Calculated properties

- tetragonal CaRuNiSi₂(100) (I4̄m2), thickness t = 4.0 Å: DFT-r2SCAN theoretical band gap 0.00 eV
- tetragonal Ti₄MnRh₃(110) (P4/mmm), thickness t = 6.3 Å: DFT-HSE06 theoretical band gap 0.00 eV
- NbNi2 (I4/mmm): DFT-HSE06 theoretical band gap 0.00 eV
- trigonal CoAuIn₃(112̄0) (P3m1), thickness t = 6.7 Å: BEEF-vdW theoretical band gap 0.00 eV
- CaBiSbO6 (P312): DFT-HSE06 theoretical band gap 3.37 eV
- orthorhombic YPdAl(001) (Pnma), thickness t = 7.7 Å: HSE03 theoretical band gap 0.00 eV
- monoclinic Ti₄Mo (P2₁/m): DFT-PBEsol theoretical band gap 0.00 eV
- cubic MgS₂(001) (Pa3̄), thickness t = 15.2 Å: DFT-HSE06 theoretical band gap 3.52 eV
- CaY2Au2CuIn3 (Amm2): SOGGA theoretical band gap 0.00 eV
- U2Co2Al (P4/mbm), (100) surface, 7.0 Å film: DFT (LDA) theoretical band gap 0.00 eV
- hexagonal YAuSi(112̄0) (P6₃mc), thickness t = 6.4 Å: DFT-HSE06 theoretical band gap 0.00 eV
- monoclinic Ca₃MgMo₄O₁₆ (C2): DD-RSH-CAM theoretical band gap 5.27 eV
- hexagonal AgNiS₂(112̄0) (P6₃/mmc), thickness t = 5.0 Å: DFT-HSE06 theoretical band gap 0.00 eV
- orthorhombic RbAgH₂Br₄(010) (I222), thickness t = 8.1 Å: TASK theoretical band gap 5.16 eV
- orthorhombic MoPtNi₆ (Fmmm): DFT-PBEsol theoretical band gap 0.00 eV
- rhombohedral LaY₂ScIn₄(112̄0) (R3̄m), thickness t = 13.1 Å: DFT-HSE06 theoretical band gap 0.00 eV
- orthorhombic VFe₂Sn₂Pb (Cmmm): DFT-PBEsol theoretical band gap 0.00 eV
- hexagonal Ti₂NiAl₃ (P6₃/mmc): DFT-HSE06 theoretical band gap 0.00 eV
- orthorhombic Ti₂Pd₃ (Cmcm): DFT-HSE06 theoretical band gap 0.00 eV
- rhombohedral Hf₂CSb (R3̄m): DFT-r2SCAN theoretical band gap 0.00 eV
- cubic MgRhPdZn(110) (F4̄3m), thickness t = 8.6 Å: DFT-r2SCAN theoretical band gap 0.00 eV
- trigonal KRhTe₂ (P3̄m1): DFT-HSE06 theoretical band gap 0.97 eV
- orthorhombic Pd₄Ag(010) (Immm), thickness t = 7.8 Å: DFT-r2SCAN theoretical band gap 0.00 eV
- orthorhombic ScGe₃(001) (Cmcm), thickness t = 9.5 Å: DFT-HSE06 theoretical band gap 0.00 eV
- tetragonal Pd₄Au₃Al(100) (I4/mmm), thickness t = 4.1 Å: DFT-HSE06 theoretical band gap 0.00 eV
- orthorhombic SrPtO₃ (Cmcm): DFT-HSE06 theoretical band gap 2.78 eV
- rhombohedral Sc₂BiSe(101̄0) (R3̄m), thickness t = 3.4 Å: r2SCAN+D3(BJ) theoretical band gap 0.00 eV
- triclinic CuNbO₃(010) (P1̄), thickness t = 13.5 Å: DFT-HSE06 theoretical band gap 2.28 eV [expt.: bulk CuNbO3 (C2/m): band gap 2.0 eV]
- hexagonal Pd₆HfGe₄ (P6̄m2): DFT-r2SCAN theoretical band gap 0.00 eV
- hexagonal Rb₂KAs(112̄0) (P6₃/mmc), thickness t = 14.6 Å: DFT-r2SCAN (remark: doubtful: the gap is so narrow that the bands may be crossed or inverted) theoretical band gap 0.14 eV
- zinc-blende CdSe (F-43m): WC theoretical band gap 0.39 eV [expt.: band gap 1.7 eV (sphalerite, 300 K, direct)]
- V2RhGa (I4/mmm), (100) surface, 6.2 Å film: DFT-HSE06 theoretical band gap 0.00 eV